DFT results

We ran r²SCAN on cubic perovskite CaZrO₃ (at 1.5 gigapascals) and found that its a-axis length is 4.100 angstrom, its theoretical density is 4.320 g cm⁻³, its avg. NN distance rNN is 2.220 angstrom, its d_min(Zr–first shell) is 2.050 angstrom, its maximum distance from Zr to its first-shell neighbors is 2.050 angstrom and its dilatation ΔV/V is -0.870 %. Experimentally, CaZrO3 (Pm-3m) at ambient pressure has a = 4.02 Å (diffraction). Experimentally, CaZrO3 (perovskite type, Pnma) at ambient pressure has a density of 4.621 g/cm³ (X-ray cell volume).
We ran PET-OMat-S (machine-learned potential) on TiV₂NbO₈ in Cmm2 and found that its wavenumber of the lowest-lying optical phonon at the Brillouin zone centre (negative if imaginary) is -85.33 1/cm.